Calculated properties

Al4HfC4 in P-3m1 by hybrid DFT (HSE06) -> theoretical smallest direct gap 1.34 eV
AlGeO3 in P6_3/mcm by hybrid DFT (HSE06) -> theoretical smallest direct gap 5.03 eV, density 4.21 g cm⁻³, E_compound − E_competing phases 7 meV atom⁻¹
Te8S in C2 by hybrid DFT (HSE06) -> theoretical smallest direct gap 1.43 eV, density 5.37 g cm⁻³, E_compound − E_competing phases 22 meV atom⁻¹
As2TeS2 in P2_1 by hybrid DFT (HSE06) -> theoretical smallest direct gap 2.11 eV, theoretical band gap in the presence of spin-orbit coupling 1.98 eV
In2SbP in I-42d by hybrid DFT (HSE06) -> theoretical smallest direct gap 0.76 eV
GeS in R-3m by hybrid DFT (HSE06) -> theoretical smallest direct gap 0.83 eV [experiment: GeS (Pnma): smallest direct gap 1.6 eV (single crystal, room-temperature absorption)]
WMo2Se2S4 in P3m1 by HSE06+D3 -> theoretical smallest direct gap 1.20 eV, theoretical band gap in the presence of spin-orbit coupling 0.95 eV, density 7.01 g cm⁻³, E_compound − E_competing phases 37 meV atom⁻¹
CdSiAs2 in Pna21 by HSEsol -> theoretical smallest direct gap 1.66 eV, density 5.15 g cm⁻³ [experiment: CdSiAs2 (chalcopyrite, I-42d): band gap 1.55 eV, density 5.117 g/cm³ (X-ray)]
Ga2BeGeN4 in Pmn2_1 by hybrid DFT (HSE06) -> theoretical smallest direct gap 4.05 eV, theoretical band gap in the presence of spin-orbit coupling 4.05 eV, density 5.62 g cm⁻³, E_compound − E_competing phases 21 meV atom⁻¹
CdSmCsTe3 in Cmcm by hybrid DFT (HSE06) (remark: 4f levels left out) -> theoretical smallest direct gap 2.23 eV, theoretical band gap in the presence of spin-orbit coupling 1.92 eV
Nb4HfO8 in Cmce by hybrid DFT (HSE06) -> theoretical smallest direct gap 1.47 eV, density 7.13 g cm⁻³
NbTi3Zr2CsO13 in P-1 by r²SCANh -> theoretical smallest direct gap 4.72 eV, density 3.60 g cm⁻³, E_compound − E_competing phases 78 meV atom⁻¹
PdGe2O6 in Pnnm by hybrid DFT (HSE06) -> theoretical smallest direct gap 2.54 eV, theoretical band gap in the presence of spin-orbit coupling 2.56 eV, density 6.66 g cm⁻³, E_compound − E_competing phases 66 meV atom⁻¹
BiCu7O12 in Im-3 by r²SCAN+U -> theoretical smallest direct gap 0.76 eV
Ga2ZnGeAs4 in I-42m by hybrid DFT (HSE06) -> theoretical smallest direct gap 1.17 eV, theoretical band gap in the presence of spin-orbit coupling 1.07 eV
SnS in P-43m by hybrid DFT (HSE06) -> theoretical smallest direct gap 0.95 eV [experiment: SnS (orthorhombic puckered-layer (Pmcn), Pnma): smallest direct gap 1.28 eV (300 K, polarized reflection/transmission)]
Pt4AsS7 in P2/m by hybrid DFT (HSE06) -> theoretical smallest direct gap 1.47 eV
Sm2Hg2W3O16S in P1 by hybrid DFT (HSE06) (remark: 4f levels left out) -> theoretical smallest direct gap 4.27 eV, theoretical band gap in the presence of spin-orbit coupling 3.90 eV
AuMg3RbTe4 in R-3m by HSEsol -> theoretical smallest direct gap 2.34 eV, theoretical band gap in the presence of spin-orbit coupling 2.05 eV, density 4.63 g cm⁻³, E_compound − E_competing phases 19 meV atom⁻¹
Ge2ON2 in P6_3/m by hybrid DFT (HSE06) -> theoretical smallest direct gap 4.66 eV
pyrochlore Ti2Y2O7 in Fd-3m by DFT (r2SCAN) -> theoretical smallest direct gap 3.30 eV
Eu2BN2Br in R-3m by hybrid DFT (HSE06) -> theoretical smallest direct gap 1.79 eV
Ba4RuH10 in Cmmm by hybrid DFT (HSE06) -> theoretical smallest direct gap 1.78 eV
InCsTe2 in C2/c by hybrid DFT (HSE06) -> theoretical smallest direct gap 2.31 eV